Simulation summary

compound	space group	system	theory	mean atomic volume [A^3/atom]	lab value
TiGeO4	I-4m2	(001)-plane biaxial strain: +1.2%	PET-OMAD-S+D3(BJ) (machine-learned potential)	11.0	-
Pb2Zn3Se3Te2	R3m	-	PBEsol	29.9	-
hcp In	-	-	vdW-DF-C09	26.4	In (I4/mmm): volume 26.14 Å³/atom (diffraction)
ordered Mg0.4Zn0.6S	I-4m2	-	r²SCAN	20.8	-
Pt9Al2Ga	P-3m1	-	PET-OMat-S (machine-learned potential)	15.1	-
V3B4	Immm	+2% uniaxial strain along [100]	LDA	8.3	unstrained V3B4 (Immm): volume 8.62 Å³/atom (295 K, diffraction)
Sc2CoAg	P4/mmm	at p = 3 GPa	r²SCAN	17.2	-
ordered Mg0.2Hg0.8S0.2Te0.8	Imm2	-	LDA	31.5	-
Zr2AlN	R-3m	-	LDA	15.8	-
BaSr2NiO4	C2/c	at 2.5 GPa	MACE-MPA-0+D3(BJ) (machine-learned potential)	16.2	-
Ag2Cu3Al2	C2/m	-	r2SCAN+rVV10	13.8	-
Na2ThAs2	P-3m1	(11-20)-plane biaxial strain: +2.4%	r²SCAN	27.3	-
ScIn2N3	Immm	-	PBEsol	12.1	-
ordered FrRb0.5K1.5H3	Cm	-	PBEsol	25.9	-
ZrSn2S2Se4	C2/m	at p = 2 GPa	vdW-DF3-opt1	23.2	-
LaBi2O4Br	P4/mmm	+0.8% uniaxial strain along [100]	PBEsol	18.1	-
ordered Hg0.25Cd0.5Zn0.25Te	I-4	-	MS-B86bl	33.7	-
LaZnInGa2	Imm2	-	r²SCAN	21.5	-
Pt5Au	P4/mmm	at 5 GPa	HSE06	15.2	-
GeO	P2_13	-	rMS-RPBEl	15.2	-
K2Ca2BiAs	P4mm	(001)-plane biaxial strain: -0.75%	r²SCAN	36.7	-
LaCuTe2	P-42_1m	-	r²SCAN	32.5	-
ordered Sn0.25Ge0.25Si0.5O2	C2/m	-	LAK	9.3	-
ordered ZnS0.5Se0.25Te0.25	I-4	-	optB88-vdW	23.0	-
Cd3Hg3S2Se4	P3m1	-	rev-vdW-DF2	28.8	-
Sn3Sb2Se6	P-31m	-	r2SCAN-L	29.3	-
In3BN2P2	P-4m2	-	r²SCAN	16.8	-
ordered Mg0.5Zn0.5O	P-6m2	at p = 2 GPa	SevenNet-l3i5+D3(BJ) (machine-learned potential)	11.2	-
CsKNaSb	P-3m1	-	LDA	37.7	-
TiMo2CN2	Cm	-	SevenNet-l3i5 (machine-learned potential)	10.2	-
Ti5Cr	P4/mmm	-	r²SCAN	16.2	-
Mn3Sn	P4mm	-	r²SCAN	16.3	Mn3Sn (P63/mmc): volume 15.77 Å³/atom (diffraction)